We ran GFN1-xTB (tight binding) on HfTi3O8 (Cmmm) (-0.5% biaxial strain in the (001) plane) and found that its volume is 10 Å³ per atom. When CoPt$_{2}$Ni (Cm) (-1% [100] uniaxial strain) is calculated with EAM (force field), the volume is 13 Å³ per atom. We ran PBE on ZrMoC$_{2}$ (R$\bar{3}$m) and found that its volume is 12 Å³ per atom. We ran PBE on GaSc$_{3}$N$_{4}$ (P$\bar{4}$3m) and found that its volume is 14 Å³ per atom. When Ba$_{4}$BiAs (Cmcm) ((100)-plane biaxial strain: +2.25%) is calculated with PBE, the volume is 44 Å³ per atom. We ran PET-OMat-S (machine-learned potential) on In$_{2}$GaAlS$_{6}$ (R3) (R3 ordering, 50% unlike pairs) and found that its volume is 20 Å³ per atom. We ran LDA on MgInB$_{2}$C$_{2}$ (Pmm2) and found that its volume is 11 Å³ per atom. Measurements on SiC (R3m) at ambient pressure find a volume of 10.34 Å³/atom (diffraction). When SiC (Pmma) (at 4 GPa) is calculated with PBE, the volume is 11 Å³ per atom.